* Mn2As2O7 [C2/m]: r²SCAN+U V/N 12.7 Å^3/atom [expt.: volume = 12.57 Å³/atom (295 K, diffraction)]
* LiSrLa3FeO8 [Amm2]: r²SCAN+U V/N 13.1 Å^3/atom
* Sr2CoRuO6 [C2/m]: r²SCAN+U calculated density 5.98 g/cm3, formation energy ΔE_cp relative to the most competing phases -4 meV per atom
* K4ZrO4 [P-43m]: HSE06 hybrid DFT V/N 20.1 Å^3/atom
* NaBaI3 [Cmcm]: diffusion Monte Carlo on cohesion (with LDA's fixed nodes, against r²SCAN) DMC correction to E_coh 0.11 eV per atom
* LiPbBr3 [Pnma], gap: HSE06, wavelength: 589, thickness: 500: PBE with spin-orbit coupling, by independent particles and with the shift to HSE06's gap, at long wavelengths static refractive index (independent-particle approximation with spin-orbit coupling) 2.30, static birefringence Δn (IPA, with SOC) 0.070
* La2CrO2Br4 [P-1]: r²SCAN+U largest local moment 3.04 μ_B, saturation magnetic polarisation J_s 0.00 T, E(lowest non-FM order) − E(FM) -3 meV per magnetic atom
* NpRh2Sn [Fm-3m], compare: elements: RPBE V_RPBE 19.28 Å^3/atom, RPBE formation energy -0.422 eV per atom, largest atomic magnetic moment calculated with the RPBE functional 3.19 μ_B
* trilithium vanadate [Pmn2_1], ion: Li, by: vacancy: the learned potential PET-MAD (on structures that it relaxed and DFT didn't) MLIP energy barrier for lithium migration via the vacancy mechanism 0.54 eV, ML-potential V_Li diffusion barrier E_mig for transport in all three directions 0.63 eV
* Fe3Sb2 [P-6m2]: r2SCAN meta-GGA formation energy per atom 0.19 eV per atom
* Ag7ZrF15 [Cm]: HSE06 hybrid DFT calculated band gap E_g 1.98 eV
* Cu2MnCl6 [Pnnm]: r²SCAN+rVV10 calculated density 3.50 g/cm3, E_coh per atom 3.24 eV per atom, D(E_F) 0.377 per eV per atom
* α-Sm2S3 [Pnma]: DFT (PBE) calculated density 5.73 g/cm3, formation energy ΔE_cp relative to the most competing phases -37 meV per atom [expt.: density = 5.87 g/cm³ (type A)]
* Ba2GeSe4 [P2_1/m]: DFT (PBE) V/N 31.9 Å^3/atom [expt.: volume = 30.72 Å³/atom (diffraction)]
* Fe3CuSb12 [R-3]: r2SCAN meta-GGA calculated density 7.30 g/cm3, formation energy ΔE_cp relative to the most competing phases 47 meV per atom, E_coh per atom 2.98 eV per atom, D(E_F) 0.06 per eV per atom
* Mg4NiSiH4 [Amm2]: r2SCAN meta-GGA magnetic moment per atom 0.00 μB per atom
* NaAcPb2 [Fm-3m]: r²SCAN+rVV10 formation energy per atom -0.44 eV per atom
* LiW2CN2 [P63/mmc]: DFT (PBE) calculated band gap E_g 0.00 eV
* Cu3NbTe3S [R3m]: r²SCAN+rVV10 calculated density 5.95 g/cm3, formation energy ΔE_cp relative to the most competing phases 21 meV per atom, E_coh per atom 4.14 eV per atom
* ScPt3B [P4mm]: r2SCAN meta-GGA magnetic moment per atom 0.00 μB per atom
* V4O7 [P-1]: HSE06 hybrid DFT calculated band gap E_g 1.48 eV [expt.: band gap = 0.15 eV]
* barium hexafluoroplatinate(IV) [R-3]: r²SCAN+rVV10 calculated density 6.72 g/cm3, E_coh per atom 4.42 eV per atom
* Rb2PdSb2 [Cmcm]: r2SCAN meta-GGA magnetic moment per atom 0.00 μB per atom
* Pb3Zr2S3 [P-6m2], nonmagnetic calculation: r2SCAN meta-GGA elastic shear modulus 16.3 GPa, E 44.9 GPa
* GdIrBi [Pnma]: r2SCAN meta-GGA bulk modulus 113 GPa
* infinite-layer CaCuO2: HSE06 hybrid DFT HSE06 band gap 2.38 eV [expt.: band gap = 1.5 eV]
* NaMnCrS4 [Imma]: DFT (PBE) V/N 19.8 Å^3/atom
* TiRh3 [Pm-3m]: DFT (PBE) bulk modulus 231 GPa
* TiNi2 [I4/mmm]: r2SCAN meta-GGA formation energy per atom -0.38 eV per atom
* W2NiBe2Si [Cmcm]: r2SCAN meta-GGA bulk modulus 262 GPa
* Be10Al2C5N2 [R-3m], nonmagnetic calculation: r2SCAN meta-GGA calculated density 2.69 g/cm3, E_coh per atom 5.39 eV per atom
* chalcopyrite BeCN2 [I-42d]: r2SCAN meta-GGA calculated density 3.34 g/cm3, formation energy ΔE_cp relative to the most competing phases 130 meV per atom, E_coh per atom 5.71 eV per atom